Calculated properties

crystal, space group, system, functional, remark, result, expt.
Ti5Ge2Sb, I4/mcm, "neutral Sb vacancy, 32-atom cell", HSE06, -, density of states within about 0.4 eV of the Fermi energy 0.761 states/eV per atom, -
Ti8Co2PdSb4, No. 5, "tantalum dopant on a titanium site (TaTi), 1 of 16 replaced", vdW-DF3-opt2, -, density of states within about 0.4 eV of the Fermi energy 0.950 states/eV per atom, -
CaPtP, P213, -, HSE06, "doubtful: the average over energy may be far from the value at the Fermi level itself, and can even change the other way", density of states within about 0.4 eV of the Fermi energy 0.247 states/eV per atom, -
Au2Cu4Sn3Bi3, P3m1, "neutral Cu vacancy (site 1 of 4), 36-atom cell", HSE06, -, density of states within about 0.4 eV of the Fermi energy 0.376 states/eV per atom, -
Mg2Zr5ScRu4, No. 139, -, rMS-RPBEl, -, density of states within about 0.4 eV of the Fermi energy 0.568 states/eV per atom, -
Cr2TiZr2N5, No. 160, "neutral chromium-site vacancy (VCr) (site 1 of 2), simulation box of 40 atoms", r2SCAN, not the ground state; doubtful: the cell isn't fully relaxed, density of states within about 0.4 eV of the Fermi energy 0.259 states/eV per atom; spin polarization P close to the Fermi level -22.14 %; total magnetization of the cell 16.41 Bohr magnetons; maximum spin magnetic moment on a single atom 2.396 Bohr magnetons, -
CaZn, R-3m, "Li substituting for Zn, 1 in 14", r2SCAN, -, density of states within about 0.4 eV of the Fermi energy 0.724 states/eV per atom, -
La2Cu2O5, No. 84, "barium dopant on a lanthanum site (BaLa), 1 of 8 replaced", r²SCAN+SOC, -, density of states within about 0.4 eV of the Fermi energy 0.362 states/eV per atom, -
CoMnVS4, No. 8, -, PBEsol, -, density of states within about 0.4 eV of the Fermi energy 0.574 states/eV per atom; spin polarization P close to the Fermi level -10.24 %; shear modulus (VRH average) 85.88 GPa; E_VRH 211.2 GPa; maximum zone-centre phonon frequency ω_max of the modelled cell 462.4 cm^-1; maximum spin magnetic moment on a single atom 1.218 Bohr magnetons, -
NiAu2Sn4, No. 12, -, SG4, -, density of states within about 0.4 eV of the Fermi energy 0.443 states/eV per atom, -
CaMgAg5, No. 119, -, r²SCAN+rVV10, -, density of states within about 0.4 eV of the Fermi energy 0.344 states/eV per atom, -
Ni3GaC, No. 166, -, EV93, -, density of states within about 0.4 eV of the Fermi energy 0.511 states/eV per atom, -
ZrTiSe3Te, Pm, -, TM, -, density of states within about 0.4 eV of the Fermi energy 0.325 states/eV per atom, -
ScHfZn2, No. 123, -, HSE06, -, density of states within about 0.4 eV of the Fermi energy 0.498 states/eV per atom, -
Mg2VO4, Fd-3m, -, optB86b-vdW+U, -, density of states within about 0.4 eV of the Fermi energy 0.351 states/eV per atom; spin polarization P close to the Fermi level 100 %; maximum spin magnetic moment on a single atom 1.113 Bohr magnetons, -
W3Mo3Al2, Pmm2, "Hf substituting for W (site 1 of 2), 1 in 12", BEEF-vdW, -, density of states within about 0.4 eV of the Fermi energy 0.410 states/eV per atom, -
RuAl6Si2, No. 157, "neutral aluminum-on-silicon antisite (AlSi), simulation box of 27 atoms", LDA, -, density of states within about 0.4 eV of the Fermi energy 0.323 states/eV per atom, -
Hf5TaC4N2, P-3m1, "Na substituting for Hf (site 3 of 3), 1 in 15", HISS, -, density of states within about 0.4 eV of the Fermi energy 0.144 states/eV per atom, -
Mg2ZrRh, P4mm, -, r2SCAN, -, density of states within about 0.4 eV of the Fermi energy 0.636 states/eV per atom, -
Sr2Pd3AuGa4, No. 115, "lithium dopant on a gallium site (LiGa) (site 1 of 3), 1 of 16 replaced", PBEsol, -, density of states within about 0.4 eV of the Fermi energy 0.498 states/eV per atom, -
ordered Zr0.5Ti0.5Te2, No. 10, "silver dopant on a zirconium site (AgZr), 1 of 4 replaced", HSE06, -, density of states within about 0.4 eV of the Fermi energy 0.315 states/eV per atom, -
Nb6PdGa, No. 200, -, HSE06, -, density of states within about 0.4 eV of the Fermi energy 1.016 states/eV per atom, -
ScNiZn4, Pmma, -, HISS, -, density of states within about 0.4 eV of the Fermi energy 0.357 states/eV per atom, -
TaWSe4, No. 187, "neutral tantalum-site vacancy (VTa), simulation box of 24 atoms", LDA, -, density of states within about 0.4 eV of the Fermi energy 0.265 states/eV per atom, -
Sr3Ag2Fe2O5S2, No. 139, -, PBEsol, not the ground state, density of states within about 0.4 eV of the Fermi energy 0.304 states/eV per atom; spin polarization P close to the Fermi level -25.44 %; maximum spin magnetic moment on a single atom 2.945 Bohr magnetons, -
Nb3Mo, P4/mmm, "neutral Nb vacancy (next to 4 Mo and 4 Nb), 32-atom cell", r²SCAN+rVV10, -, density of states within about 0.4 eV of the Fermi energy 1.012 states/eV per atom, -
Cu3Ag3Al2, No. 25, -, HSEsol, -, density of states within about 0.4 eV of the Fermi energy 0.245 states/eV per atom, -
CrNi7, No. 187, "copper dopant on a nickel site (CuNi) (site 1 of 3), 1 of 21 replaced", r2SCAN, -, density of states within about 0.4 eV of the Fermi energy 1.265 states/eV per atom; spin polarization P close to the Fermi level -27.31 %; maximum spin magnetic moment on a single atom 2.617 Bohr magnetons, -
IrRh2Co5, No. 20, -, r2SCAN, -, density of states within about 0.4 eV of the Fermi energy 0.862 states/eV per atom; spin polarization P close to the Fermi level -50.69 %; maximum spin magnetic moment on a single atom 2.168 Bohr magnetons; ΔE_mix vs. I-4m2 Rh3Co5 and I-4m2 Ir3Co5 -4.505 meV/atom, -
Hf2Mo2C3Si, No. 156, -, r²SCAN-L, -, density of states within about 0.4 eV of the Fermi energy 0.440 states/eV per atom, -
Ga6N5Sb, Pm, -, LDA, -, density of states within about 0.4 eV of the Fermi energy 0.121 states/eV per atom, -
CaFe4Al8, C2/m, -, TASK, -, density of states within about 0.4 eV of the Fermi energy 0.429 states/eV per atom; spin polarization P close to the Fermi level -43.66 %; maximum spin magnetic moment on a single atom 2.331 Bohr magnetons, "CaFe4Al8 (I4/mmm): ordered moment = 0.714 μB (for Fe, 4 K, neutron powder diffraction)"